[r2SCAN+U] CuGeO3 in Pnma: computed minimum direct band gap = 2.53 eV; vs experiment: CuGeO3 (dehydrated dioptase type, R-3): band gap = 3.47 eV (powder, 300 K, UV-VIS reflectance)
[HSE06] Cs2P4O11 in P2_12_12: computed minimum direct band gap = 6.60 eV, computed fundamental gap including spin–orbit effects = 6.60 eV, D_calc = 2.55 g/cm^3, E_hull (compound itself excluded from the hull) = 6 meV atom⁻¹
[HSE06] lanthanum cobalt sulfide LaCoS in F-43m: computed minimum direct band gap = 1.63 eV, computed fundamental gap including spin–orbit effects = 1.03 eV
[r2SCAN+U] titanium vanadium oxide Ti5V2O13 in P-1: computed minimum direct band gap = 1.04 eV
[HSE06] Mg4K10Ge4S17 in P-4b2: computed minimum direct band gap = 3.24 eV, D_calc = 2.23 g/cm^3, E_hull (compound itself excluded from the hull) = 18 meV atom⁻¹
[HSE06] ErInO3 in Ibca (remark: 4f levels left out): computed minimum direct band gap = 3.62 eV, computed fundamental gap including spin–orbit effects = 3.62 eV
[HSE06] InGeAsS in R3m: computed minimum direct band gap = 1.43 eV
[r2SCAN+U] titanium oxide TiO in I4/mmm: computed minimum direct band gap = 0.80 eV
[HSE06] Mg4P6N12Te in R3m: computed minimum direct band gap = 5.46 eV
[HSE06] gadolinium titanium oxide Gd2TiO5 in Pnma: computed minimum direct band gap = 5.25 eV, computed fundamental gap including spin–orbit effects = 5.13 eV
[HSE06] potassium aluminum tin phosphide KAl3SnP4 in P3m1: computed minimum direct band gap = 1.07 eV
[HSE06] radium strontium copper oxide RaSrCu4O8 in Pmmm: computed minimum direct band gap = 2.90 eV, D_calc = 5.36 g/cm^3, E_hull (compound itself excluded from the hull) = 8 meV atom⁻¹
[HSE06] Pr3Ca2As4Br in R-3m (remark: 4f levels left out): computed minimum direct band gap = 0.83 eV
[HSE06] Ga3Al3O8 in Cm: computed minimum direct band gap = 4.75 eV
[HSE06] B2OS2 in Cmc2_1: computed minimum direct band gap = 4.60 eV, D_calc = 2.65 g/cm^3, E_hull (compound itself excluded from the hull) = 143 meV atom⁻¹
[HSE06] Sc4O5F2 in I4cm: computed minimum direct band gap = 6.27 eV